First-principles data

r2SCAN+rVV10 gives H10BPO9 (#1) a volume of 7.6 Å³ per atom.
r2SCAN gives BaIn2 (#194) a volume of 33.2 Å³ per atom.
r2SCAN predicts that DyRh3C (#221) has a volume of 14.2 Å³ per atom.
PBE gives RbSiBO4 (#173) a volume of 12.7 Å³ per atom.
r2SCAN gives Mg3Pd3Sn4 (Im-3m) a volume of 21.0 Å³ per atom.
Measurements on Sr2Fe2O5 (Ima2) find a volume of 13.57 Å³/atom (diffraction). r2SCAN+U predicts that Sr2Fe2O5 (#121) has a volume of 13.9 Å³ per atom.
PBE gives TiVN2 (#166) a volume of 9.2 Å³ per atom.
r2SCAN predicts that Nb5VSi2 (#140) (non-spin-polarized) has a volume of 16.6 Å³ per atom.
r2SCAN predicts that Mn3ClF (#156) has a volume of 17.2 Å³ per atom.
r2SCAN predicts that Ce2AsO2 (#194) has a volume of 19.1 Å³ per atom.
r2SCAN+U predicts that LaCrTeO6 (#163) has a volume of 13.4 Å³ per atom.
PBE predicts that GaAl3O6 (#7) has a volume of 9.1 Å³ per atom.
HSE06 gives NaAuBr4 (#112) a volume of 36.4 Å³ per atom.
r2SCAN predicts that Sc6Hg2B (P-3m1) has a volume of 20.8 Å³ per atom.
HSE06 predicts that TlAuF4 (I4/mcm) has a volume of 20.0 Å³ per atom.
r2SCAN gives Sr2HgS3 (#12) a volume of 27.9 Å³ per atom.
r2SCAN predicts that Na2AgCl3 (#139) has a volume of 21.8 Å³ per atom.
r2SCAN+D4 gives NH4N5S4O (#12) a volume of 12.3 Å³ per atom.
PBE+U gives MnPa2O6 (#15) a volume of 12.8 Å³ per atom.
r2SCAN+rVV10 predicts that KAuTe2 (#127) (non-spin-polarized) has a volume of 32.7 Å³ per atom.
r2SCAN predicts that GdPtSn (#189) has a volume of 22.0 Å³ per atom.
Measurements on CoO (Fm-3m) find a volume of 9.68 Å³/atom (diffraction). r2SCAN+U gives wurtzite CoO (#186) a volume of 11.9 Å³ per atom.
r2SCAN gives Hf6CoIn (#123) a volume of 20.6 Å³ per atom.
Experimentally, Cs3YF6 (I4/mmm) has a volume of 23.21 Å³/atom (diffraction). r2SCAN gives Cs3YF6 (#167) a volume of 25.2 Å³ per atom.